Q: What does DFT (LDA) give for Cd5Au3 (C2/c)?
A: The density of electronic states g(E) within roughly 0.4 eV on either side of the Fermi level is 0.226 states/eV per atom.

Q: What does DFT-r2SCAN give for Cu substituting for Pd in MgRh2PdB (P2/m) (1 in 6)?
A: The density of electronic states g(E) within roughly 0.4 eV on either side of the Fermi level is 0.687 states/eV per atom.

Q: What does DFT (LDA) give for a tin atom occupying a gallium lattice site in GaPt6Cr (P4/mmm) (1 in every 4 substituted)?
A: The density of electronic states g(E) within roughly 0.4 eV on either side of the Fermi level is 0.954 states/eV per atom, the electron spin polarization in an energy window around EF is 45.74 %, the net spin magnetic moment per cell is 10.09 μ_B and the highest spin moment of any atom is 2.566 μ_B.

Task: estimate the GAM result for Ga5Ru2Sr (C2/m).
Answer: density of electronic states g(E) within roughly 0.4 eV on either side of the Fermi level 0.571 states/eV per atom

Task: estimate the DFT (LDA) result for the neutral hydrogen interstitial in V3C2 (R-3c) (simulation box of 40 atoms).
Answer: density of electronic states g(E) within roughly 0.4 eV on either side of the Fermi level 0.572 states/eV per atom

Q: What does DFT-PBEsol give for ScTaFe4 (F-43m)?
A: The density of electronic states g(E) within roughly 0.4 eV on either side of the Fermi level is 0.984 states/eV per atom, the electron spin polarization in an energy window around EF is -8.77 % and the highest spin moment of any atom is 1.694 μ_B.
In the lab, ScTaFe4 (alloy, P63/mmc) shows an ordered moment of 0.38 μB (for Fe, 1.5 K, neutron powder diffraction).

Task: estimate the GFN1-xTB (tight binding) result for Ge5Si5C2 (P1).
Answer: density of electronic states g(E) within roughly 0.4 eV on either side of the Fermi level 0.164 states/eV per atom

Task: estimate the HSE03 result for In3CuAg12 (P4/mmm) (remark: doubtful).
Answer: density of electronic states g(E) within roughly 0.4 eV on either side of the Fermi level 0.277 states/eV per atom

Q: What does PBEsol+SOC give for ω-WB2?
A: The density of electronic states g(E) within roughly 0.4 eV on either side of the Fermi level is 0.275 states/eV per atom.

Task: estimate the DFT-PBEsol result for NiZrHfSi3 (Pm).
Answer: density of electronic states g(E) within roughly 0.4 eV on either side of the Fermi level 0.651 states/eV per atom

Q: What does DFT-PBEsol give for a neutral vacant nitrogen site in Mo2N (Pmmn) (simulation box of 24 atoms)?
A: The density of electronic states g(E) within roughly 0.4 eV on either side of the Fermi level is 0.537 states/eV per atom.

Q: What does revTPSS give for WGe2 (I4/mmm)?
A: The density of electronic states g(E) within roughly 0.4 eV on either side of the Fermi level is 0.256 states/eV per atom.

Task: estimate the DFT-r2SCAN result for a niobium atom occupying a tantalum lattice site (3-fold site) in InTa3B2 (P63/mmc) (1 in every 18 substituted).
Answer: density of electronic states g(E) within roughly 0.4 eV on either side of the Fermi level 0.278 states/eV per atom

Q: What does DFT-PBEsol give for a neutral strontium antisite on the platinum site (12-fold site) in Pt3SrP (Pm) (simulation box of 30 atoms)?
A: The density of electronic states g(E) within roughly 0.4 eV on either side of the Fermi level is 0.436 states/eV per atom.

Task: estimate the DFT-r2SCAN result for a neutral tungsten antisite on the chromium site (next to 8 Cr) in Cr3W (Fm-3m) (simulation box of 32 atoms) (remark: doubtful: the cells may be in different spin or electronic states, so their differences needn't come from the stated change).
Answer: density of electronic states g(E) within roughly 0.4 eV on either side of the Fermi level 0.315 states/eV per atom and net spin magnetic moment per cell 0.571 μ_B

Task: estimate the HSE06+D3(BJ) result for a gold atom occupying a tantalum lattice site (site 1 of 2) in 4Hb-TaS2 (1 in every 12 substituted).
Answer: density of electronic states g(E) within roughly 0.4 eV on either side of the Fermi level 0.395 states/eV per atom

Task: estimate the r2SCAN-L result for Au3HgPt4Zr (Fmm2).
Answer: density of electronic states g(E) within roughly 0.4 eV on either side of the Fermi level 0.387 states/eV per atom

Q: What does DFT-PBEsol give for substitutional rhodium in Nb (1 in every 32 substituted)?
A: The density of electronic states g(E) within roughly 0.4 eV on either side of the Fermi level is 1.282 states/eV per atom.

Task: estimate the DFT-HSE06 result for Ti4CuAg5 (Amm2).
Answer: density of electronic states g(E) within roughly 0.4 eV on either side of the Fermi level 0.458 states/eV per atom, electron spin polarization in an energy window around EF 3.08 % and highest spin moment of any atom 1.041 μ_B

Q: What does DFT-PBEsol give for a neutral magnesium antisite on the nickel site (site 2 of 2) in Ni2CuMg5O8 (P4/mmm) (simulation box of 32 atoms)?
A: The density of electronic states g(E) within roughly 0.4 eV on either side of the Fermi level is 0.149 states/eV per atom, the electron spin polarization in an energy window around EF is 0.07 %, the net spin magnetic moment per cell is 2.054 μ_B and the highest spin moment of any atom is 1.529 μ_B.

Q: What does LAK give for a neutral vacant iridium site in NiIrSi (P4/nmm) (simulation box of 24 atoms)?
A: The density of electronic states g(E) within roughly 0.4 eV on either side of the Fermi level is 0.682 states/eV per atom.

Q: What does rev-vdW-DF2 give for CdI2-type HfTe2?
A: The density of electronic states g(E) within roughly 0.4 eV on either side of the Fermi level is 0.302 states/eV per atom.

Q: What does HISS give for Mn substituting for Co in CoNiCuSi (F-43m) (1 in 8)?
A: The density of electronic states g(E) within roughly 0.4 eV on either side of the Fermi level is 0.254 states/eV per atom and the electron spin polarization in an energy window around EF is -8.77 %.

Q: What does rev-vdW-DF2 give for Sn5Si2Ge7 (R3m)?
A: The density of electronic states g(E) within roughly 0.4 eV on either side of the Fermi level is 0.118 states/eV per atom.